formula	space group	system	functional	remark	ΔE_f [eV/atom]	experiment
SrMn₂As₂	P3̄m1	-	PBE0	-	-0.97	-
BeI₂	I4₁/acd	-	BEEF-vdW	-	-0.55	BeI2 (phase not stated): formation enthalpy -192.5 kJ/mol (298.15 K)
VOCl	Pmmn	-	PBE+D3	-	-1.82	formation enthalpy -602.5 kJ/mol (298 K)
cubic Laves phase ScCo₂	-	-	r²SCAN+D3	-	-0.29	formation enthalpy -97.49 kJ/mol (powder, direct synthesis calorimetry)
B2 HoRh	-	-	optB86b-vdW	-	-0.92	formation enthalpy -174 kJ/mol (298 K, high temperature calorimetry)
cotunnite-type SnCl₂	-	-	vdW-DF3-opt2	-	-1.22	formation enthalpy -325 kJ/mol (298 K)
rutile GeO₂	-	-	RPBE	-	-1.38	formation enthalpy -580 kJ/mol (α, tetragonal)
delta-TaN	Fm-3m	-	PBE0	-	-0.88	TaN (phase not stated): formation enthalpy -58.2 kcal/mol, or -1.26 eV/atom (298 K)
rock salt SrTe	-	-	PBEsol	-	-1.74	-
skutterudite PrRu₄P₁₂	-	-	vdW-DF3-opt2	-	-0.70	-
Bi₁₂GeO₂₀	I23	-	r²SCAN+D3	-	-1.41	-
Li(H₂SeO₃)(HSeO₃)	Pc	-	SCAN	-	-1.14	formation enthalpy -1371.7 kJ/mol (single crystal, 298.15 K, solution calorimetry)
romarchite (SnO)	-	-	vdW-DF3-opt2	-	-1.43	formation enthalpy -285.8 kJ/mol (romarchite)
Li₂In₂SiS₆	Cc	-	LAK	-	-1.09	-
tetragonal KHF₂	-	r2SCAN-optimized structure	RPA	-	-2.38	formation enthalpy -221.72 kcal/mol (α, 298 K)
Pb₂MnO₄	P4̄2₁c	-	optB88-vdW	-	-1.60	-
SmPd₂Al₃	P6/mmm	-	r2SCAN	-	-0.90	-
chlorargyrite (AgCl)	-	-	LAK	-	-0.90	formation enthalpy -127.07 kJ/mol (cerargyrite, 298 K)
K₂AgVS₄	Fddd	-	MS2	-	-1.00	-
rock-salt MnO	Fm-3m	-	vdW-DF-cx	-	-1.35	formation enthalpy -385.2 kJ/mol (powder, tabulated thermochemical value)
sphalerite-type CuF	-	-	OFR2	-	-0.73	-
Zn2MoO4(TeO3)	P21	-	r²SCAN+D4	-	-1.73	-
rutile-type OsO₂	-	-	HSE06	-	-0.92	formation enthalpy -295.8 kJ/mol (298.15 K, solid-electrolyte emf with DSC heat capacity)
cubic Laves phase ZrCr₂	-	-	r²SCAN+D4	-	0.13	-
Na2IrO3	C2/m	-	vdW-DF2	-	-1.53	-
downeyite (SeO₂)	-	-	BLYP	-	-0.62	formation enthalpy -225.67 kJ/mol (298 K)
FeOCl	Pmmn	-	revPBE+D3	D3 may have made this false	-1.04	formation enthalpy -411 kJ/mol, or -1.42 eV/atom (powder, 298.15 K, HCl solution calorimetry)
PrLuSe₃	Cmcm	-	HSEsol	-	-2.14	-
zinc blende BeSe	-	-	SCAN	-	-0.94	-
skutterudite LaRu₄Sb₁₂	-	-	HSEsol	-	-0.52	-
PrAs	Fm-3m	-	MS2	-	-1.57	formation enthalpy -73.4 kcal/mol (NaCl structure)
CaAl2Si2O7(OH)2·H2O	Cmcm	-	BEEF-vdW	-	-2.35	formation enthalpy -4879.1 kJ/mol for CaAl2Si2O7(OH)2(H2O) (lawsonite, 298.15 K)